Formula; Symmetry; Case; Functional; Remark; Result; expt.
ordered GaP0.75As0.25; Cm; uniaxial strain ε = -1.5% along [010]; PBE; -; me* 0.09 m0; -
AgSr2O6I; Fm-3m; -; MACE-MPA-0 (machine-learned potential); without LO-TO splitting; maximum zone-center phonon frequency (no LO-TO splitting) 628 cm-1; -
MgPbGe2N4; Cm; at 5 GPa; PBE; -; "distance from Pb to its farthest first-shell neighbor 2.388 Å; volumetric change -5.045 %"; -
NiPtSi; F-43m; P = 20 GPa; PBE; -; atomic volume 13 A^3/atom; -
Sn2Zn3Pt3; P-6m2; -1.5% (0001) biaxial strain; PET-OMat-S (machine-learned potential); -; "strain energy per atom 2.315 meV atom⁻¹; avg. in-plane stress (+ = tension) -1.384 GPa"; -
In4YN5; I4/m; +1.5% (001) biaxial strain; r2SCAN; -; "lattice parameter a 7.515 Å; lattice constant c 4.715 Å; density 7.710 g cm⁻³; mean nearest-neighbour distance 2.311 Å; minimum first-shell coordination distance d_min of In 2.300 Å; distance from In to its farthest first-shell neighbor 2.398 Å"; -
orthorhombic ScGdO3; -; uniaxial strain ε = +1.5% along [100]; PBE; -; atomic volume 13 A^3/atom; unstrained ScGdO3 (Pnma): volume 12.47 Å³/atom (diffraction)
ordered Zn0.5Hg0.5Se0.5Te0.5; P3m1; lattice fixed to that of CdHgSeTe; PBE; -; K0 24 GPa; -
ordered Ga0.75Al0.25N; P-43m; -; PBEsol; -; static k value 10; -
TaZrSi2; Pmmm; -; LAK; doubtful: it includes the strain energy of another functional's geometry; formation energy from the elements -0.3 eV/atom; -
InAlTe3; P63/mmc; -; PBE; -; lowest Γ-point phonon frequency excluding acoustic modes (imaginary reported as negative) -78.51 cm-1; -
Ni3Pt3Mn2; P4mm; uniaxial strain ε = +1% along [100]; PBEsol; -; atomic volume 13 A^3/atom; -
PtGeO2; P4mm; -; rev-vdW-DF2; doubtful; hole conductivity effective mass (directional harmonic mean) 1.249 m0; -
ordered Sn0.2Ge0.8Se0.2Te0.8; Cm; -; r2SCAN+rVV10; -; "minimum first-shell coordination distance d_min of Ge 2.815 Å; distance from Ge to its farthest first-shell neighbor 3.147 Å"; -
wadsleyite (Mg2SiO4); Imma; -; PBEsol; -; "lattice parameter a 5.713 Å; b-axis lattice constant 11.46 Å; lattice constant c 8.261 Å; density 3.456 g cm⁻³; mean nearest-neighbour distance 1.787 Å; minimum first-shell coordination distance d_min of Mg 2.019 Å"; a = 5.698, b = 11.438, c = 8.257 Å (diffraction, on the paper's own axes), density 3.47 g/cm³ (wadsleyite, up to 3 wt% possible)
PbRbI2Br; P4/mmm; P = 3 GPa; PET-OMAD-S (machine-learned potential); without LO-TO splitting; maximum zone-center phonon frequency (no LO-TO splitting) 158 cm-1; -
Sc2BN3; P-3m1; -; LDA; -; atomic volume 9 A^3/atom; -
LiPt2Fe; P4/mmm; -; WC; not the ground state; "electronic density of states near the Fermi level (within about 0.2 eV) 0.751 states/eV per atom; Fermi-surface average of vF 3.620 10⁵ m/s; spin polarization near the Fermi level -50.87 %; largest atomic spin magnetic moment 3.145 μ_B"; -
Ga3In3Se5Te; Cm; -; PBE+D3(BJ); -; formation energy from the elements -0.5 eV/atom; -
Zn2FeW; P4/mmm; -; PW91; -; net magnetization 0.6 μB per atom; -
AlPN2; -; 2D form, under an in-plane biaxial strain of -0.8%; PBE; doubtful; hole conductivity effective mass (directional harmonic mean) 1.625 m0; -
ordered InTe0.5Se0.375S0.125; -; 2D form, under an in-plane biaxial strain of +1.5%; PBEsol; -; me* 0.18 m0; -
VTa2CrO8; Cmmm; -; PBE+U; -; largest atomic spin magnetic moment 2.940 μ_B; -
NiKNaF4; I4mm; -; LAK; -; largest atomic spin magnetic moment 1.789 μ_B; -